{"formula": "cubic double perovskite Sr₂AlTaO₆", "xc": "rev-vdW-DF2", "computed electronic band gap [eV]": 3.72}
{"formula": "WB4", "sg": "Immm", "xc": "PET-OMat-S (machine-learned potential)", "volume per atom [A^3/atom]": 8.6, "expt.": "WB4 (P63/mmc): volume = 7.42 Å³/atom (diffraction)"}
{"formula": "Sn₅Si₉", "sg": "R3m", "xc": "GFN1-xTB (tight binding)", "volume per atom [A^3/atom]": 25.2}
{"formula": "SnPtS₂Se₂", "case": "atomically thin sheet, uniaxial strain ε_yy = +0.5%, y in-plane and ⊥ shortest lattice vector", "xc": "DFT (LDA)", "remark": "doubtful", "electron affinity (EA) [eV]": 4.84}
{"formula": "RuWCN", "sg": "Pmn21", "xc": "DFT (LDA)", "volume per atom [A^3/atom]": 9.9}
{"formula": "Cd₂SnMgO₄", "sg": "Pmm2", "xc": "MACE-MPA-0 (machine-learned potential)", "G_H [GPa]": 14.08, "isotropic Young's modulus in the Voigt–Reuss–Hill (VRH) scheme [GPa]": 38.75}
{"formula": "GeSiO4", "sg": "P21/c", "case": "+1% uniaxial strain along [010]", "xc": "RPBE", "directional harmonic mean hole mass ⟨1/m_h*⟩⁻¹ [m0]": 1.303}
{"formula": "ZrTa", "sg": "P3̄m1", "xc": "EAM (force field)", "remark": "doubtful: it relaxed to a cell whose proportions differ from the given one's by over 8%", "volume per atom [A^3/atom]": 20.6}